With PBE+D3(BJ), we obtain for As2P5Br3 [Cm, No. 8] a ⟨d⟩ from the Br site to its 2 NNs of 2.682 Å.
With PET-OMAD-S (machine-learned potential), we obtain for GeSnZr2O6 [P4/mmm, No. 123] (at 4 GPa) an average volume per atom of 13.5 Å³ per atom.
With SevenNet-0 (machine-learned potential), we obtain for GaInTl2Se4 [I-42m, No. 121] an average volume per atom of 28.9 Å³ per atom.
Calculations on Ag2KPS4 [I-42m, No. 121] with PBEsol yield a calculated band gap Eg of 1.14 eV. In experiments on it, the optical gap is 2.92 eV (at an unstated temperature, from a Tauc plot).
With PET-OMAD-S (machine-learned potential), we obtain for AlScLu2O6 [P4/mmm, No. 123] an average volume per atom of 11.4 Å³ per atom.
Calculations on PtVTe4 [P2/m, No. 10] (+1.2% equibiaxial strain in (001)) with MACE-MPA-0 (machine-learned potential) yield a strain energy Es of 1.229 meV per atom and an average in-plane stress (tensile positive) of 0.584 GPa.
Calculations on LaAgSTe [P21/c] (+0.8% biaxial strain in the (010) plane) with PBE yield a strain energy Es of 0.826 meV per atom and an average in-plane stress (tensile positive) of 0.670 GPa.
With PBE+D3(BJ), we obtain for TaTe2 [R-3m] an average volume per atom of 25.9 Å³ per atom. Experimentally, TaTe2 (C2/m) has a volume of 26.32 Å³/atom (diffraction).